Simulation summary

1. MoSe<sub>4</sub>Ta (space group Cm), sheet, 2L: HSE12s+SOC calculated E<sub>gap</sub> 0.18 eV
2. ThCr2Si2-type As<sub>2</sub>Rh<sub>2</sub>Sr (101) surface, film thickness 15.2 Å: r²SCAN mean NN distance 2.567 Å, film thickness (nucleus to nucleus) 14.37 Å, minimum nearest-neighbour distance 2.340 Å
3. La3RhAg2In3 (space group P-62m), (10-10) surface, 6.5 Å film: r2SCAN+SOC work function φ 2.54 eV
4. KNa2P (space group Fm-3m), (110) surface, 5.1 Å film: LDA conduction band minimum below the vacuum level 1.52 eV
5. F<sub>8</sub>Ge<sub>2</sub>Sn, neutral antisite Sn on the Ge sublattice (Sn<sub>Ge</sub>) in a sheet, 33 atoms per supercell: LDA (remark: doubtful) conduction band minimum below the vacuum level 3.74 eV
6. Ga<sub>5</sub>La<sub>4</sub>Y (101) surface (space group P4/mmm), film thickness 10.8 Å: r²SCAN mean NN distance 2.939 Å, film thickness (nucleus to nucleus) 11.00 Å, minimum nearest-neighbour distance 2.569 Å
7. BaMgBiH (space group P3m1), (11-20) surface, 12.0 Å film: SCAN conduction band minimum below the vacuum level 2.85 eV
8. Al<sub>2</sub>C<sub>4</sub>Ta<sub>3</sub>Zr<sub>3</sub> (space group P3m1), Ge dopant on an Al site (Ge<sub>Al</sub>) (next to 6 Al, 3 Ta and 3 Zr), 1/6 substitution: MACE-MPA-0 (machine-learned potential) substitution energy 0.06 eV
9. MgSc<sub>3</sub>Zn (001) surface (space group Cmcm), film thickness 9.4 Å: r²SCAN specific surface energy 1.14 J/m^2
10. N<sub>2</sub>PSbTi<sub>4</sub> (space group P-6m2), C dopant on a P site (C<sub>P</sub>), 1/4 substitution: LDA average DOS within approximately ±0.4 eV of the Fermi level 0.592 states/eV per atom
11. KO<sub>6</sub>Pb<sub>2</sub>Ru (space group P2<sub>1</sub>/c): PBEsol+DMFT largest paramagnetic-state d-shell local moment at long times 1.126 Bohr magnetons, maximum instantaneous local moment of a d shell 1.895 Bohr magnetons
12. S<sub>5</sub>Sc<sub>6</sub>Se (space group C2/m), O dopant on a S site (O<sub>S</sub>) (site 2 of 3), 1/20 substitution: r2SCAN+D3(BJ) average DOS within approximately ±0.4 eV of the Fermi level 0.510 states/eV per atom
13. Ni<sub>2</sub>Pt<sub>7</sub>, (11-20) film, thickness ≈ 7 Å, indexed as {211} in the underlying cubic cell, Au substituted for the outermost Pt: PBEsol work function φ 5.36 eV
14. MgYZn (space group P31m): LDA average DOS within approximately ±0.4 eV of the Fermi level 0.754 states/eV per atom
15. ZrPd2In (space group P4/mmm), (110) surface, 9.6 Å film: PET-MAD-S 1.6 (machine-learned potential) specific surface energy 1.13 J/m^2
16. AlGaSe<sub>3</sub>TeZn (space group P1), neutral Se monovacancy (V<sub>Se</sub>) (site 1 of 3), 35-site supercell, all Δμ = 0 relative to the elemental phases: r2SCAN+D4+SOC (remark: doubtful: it includes the strain energy of another functional's geometry) formation energy 3.22 eV
17. vanadium(IV) selenide (space group P6<sub>3</sub>/mmc), sheet, 1-layer-thick film: HSE06+D3(BJ) (remark: doubtful: the cells may be in different spin or electronic states, so their differences needn't come from the stated change) work function φ 5.06 eV; vs experimental value: VSe2 (P-3m1): work function 5 eV (film, 1 layer, 300 K, synchrotron photoemission)
18. CrCsTe<sub>2</sub> (11-20) surface (space group R-3m), film thickness 4.1 Å: r²SCAN work function φ 3.64 eV
19. tetragonal perovskite barium metatitanate: DD-r2SCANH calculated width of the largest electronic gap close to E<sub>F</sub> 3.565 eV, calculated electronic gap between occupied and empty levels 3.565 eV; vs experimental value: band gap 3.3 eV (perovskite, approximate)
20. AlF<sub>6</sub>Lu (space group Fm-3m): PBEsol mean atomic volume 15.3 A^3/atom
21. scheelite strontium tungsten oxide (101) surface, film thickness 4.9 Å: r²SCAN specific surface energy 0.56 J/m^2
22. rutile-type iridium(IV) oxide, Pb dopant on an Ir site (Pb<sub>Ir</sub>), 1/8 substitution: r²SCAN cell parameter a 4.544 Å, length of lattice vector c 3.202 Å, average distance from the dopant site to its 6 nearest neighbors 2.123 Å, volume change per atom 3.825 %
23. FrH<sub>2</sub>Na (100) surface (space group P4/nmm), film thickness 9.0 Å: HSE06 ionisation energy 4.20 eV
24. Be<sub>6</sub>NiO<sub>8</sub> (space group Fm-3m): AK13 average ε<sub>∞</sub> 4.232, zero-frequency electronic refractive index (directional average) 2.057, signed birefringence (n<sub>ε</sub> − n<sub>ω</sub>) 0.000